Calculated properties

Within TPSS, monoclinic VRe in P21/m, No. 11 is found to have a density of states within about 0.2 eV of the Fermi level of 0.580 states/eV per atom and a mean Fermi velocity of 5.324 10⁵ m/s.
CrB-type LaGa in Cmcm was studied in DFT-r2SCAN, where its formation energy equals -0.7 eV/atom.
Within M06-SX, tetragonal Ta2Pt in I4/mmm, No. 139 is found to have a density of states within about 0.2 eV of the Fermi level of 0.653 states/eV per atom and a mean Fermi velocity of 6.053 10⁵ m/s.
Within DFT-PBEsol, triclinic YScAlIn3Te6 in P1, No. 1 is found to have an energy relative to the C2 order with 40% unlike pairs of 18.99 meV/atom.
hexagonal Gd2O3 in P-3m1 was studied in HSE06+BSE (remark: doubtful), where its binding energy of the lowest direct exciton equals 0.785 eV.
Within DFT-HSE06, WC-type NbN (+4.5% [11-20]/[1-100] shear strain) is found to have a density of states within about 0.2 eV of the Fermi level of 0.029 states/eV per atom.
Within DFT-PBEsol, stannite-type Cu2MnSnS4 (-1% [001] uniaxial strain) is found to have a net magnetic moment of 0.6 μB/atom. When unstrained Cu2MnSnS4 (I-42m) is measured, the saturation moment per atom is 0.5875 μB (in a saturating field, 1.4 K, vibrating-sample magnetometry).
Within DFT-HSE06, tetragonal LaCrO4 in I41/a, No. 88 (alternating spin-up and spin-down (001) planes) is found to have a net magnetic moment of 0.0 μB/atom.
Ca2PdIr3Ge2P2 in C2 was studied in PET-OMat-S (machine-learned potential), where its lowest optical phonon at the zone centre (negative if imaginary) equals 64.48 cm⁻¹.
Within MACE-MPA-0 (machine-learned potential), cubic MgZr3N in Pm-3m, No. 221 (remark: without LO-TO splitting) is found to have a highest zone-center phonon frequency of 405 cm-1.
Within DFT-PBEsol, tetragonal Ca2MgAuN in P4/mmm, No. 123 (constrained to the Ca2MgZnN lattice) is found to have a bulk modulus of 59 GPa.
Within DFT-HSE06, MnAl6Ga2 in P-62m (remark: doubtful: it includes the strain energy of another functional's geometry) is found to have a formation energy of 0.1 eV/atom.
Within DFT-r2SCAN, tetragonal NiCu6Zn in P4/mmm, No. 123 ((001) in-plane biaxial strain of +0.75%) is found to have a strain normal to the (001) plane of -1.161 %.
tetragonal Fe4STe3 in P4mm, No. 99 ((001) in-plane biaxial strain of +3%) was studied in rev-vdW-DF2, where its volume equals 21 Å³/atom.
Within DFT-r2SCAN, orthorhombic TaNbAsO7F in Amm2, No. 38 is found to have a volume of 11 Å³/atom.
rhombohedral TiTa2VC3 in R3m, No. 160 was studied in AM05, where its density of states within about 0.2 eV of the Fermi level equals 0.630 states/eV per atom.